At the HSEsol level, Ta2WSiC4 (space group P3m1) (+0.8% biaxial strain in the (0001) plane) shows an electronic density of states near the Fermi level (within about 0.2 eV) of 0.363 states/eV per atom, an elastic strain energy of 1.658 meV atom⁻¹ and an average in-plane normal stress (+ tensile, − compressive) of 2.736 GPa.
At the HSE level, Ca2AuCuP2 (space group P-6m2) (+1% biaxial strain in the (10-10) plane, other dimensions held) shows an elastic strain energy of 2.039 meV atom⁻¹ and an average in-plane normal stress (+ tensile, − compressive) of 1.604 GPa.
At the LDA level, W2Ti2CN (space group Imm2, No. 44) shows a ΔEf of -0.70 eV atom⁻¹.
At the LDA level, Cu2TiY (space group P4/mmm, No. 123) (using the YTiRu2 cell parameters) shows a magnetic moment per atom of 0.00 Bohr magnetons per atom.
According to HISS, Ge2As2Te5 (space group P-3m1, No. 164) has a calculated band gap of 0.59 eV.
According to r2SCAN+SOC, Mo4TaN5 (space group Amm2, No. 38) has a mean atomic volume of 10.2 Å^3/atom.
At the GGA-PBEsol level, Rb3BAs2 (space group C2/c, No. 15) (under +5.4% shear between [001] and [010]) (remark: without LO-TO splitting) shows a highest phonon wavenumber at q = 0 (without LO–TO splitting) of 973 cm^-1.
Measurements on SrO2 (I4/mmm) find a volume of 13.76 Å³/atom (diffraction). According to HISS, SrO2 (space group Immm) has a mean atomic volume of 15.0 Å^3/atom.
According to sX-LDA, platinum pernitride (PtN2) (space group Pa-3, No. 205) (uniaxially strained by +1.5% along [001]) has a calculated band gap of 1.58 eV.
At the GGA-PBEsol level, AlGa2BSb4 (space group P-42m, No. 111) shows a ΔEf of 0.10 eV atom⁻¹.
At the MGGAC level, Rb3CsH4Se4 (space group P1, No. 1) (uniaxially strained by -3% along [100], zero transverse strain) shows a calculated band gap of 3.96 eV.
In the lab, unstrained ZrC (Fm-3m) shows a volume of 12.98 Å³/atom (298 K, diffraction). At the HSE level, rock salt zirconium carbide (space group Fm-3m, No. 225) (uniaxially strained by -1% along [111]) shows a mean atomic volume of 12.8 Å^3/atom.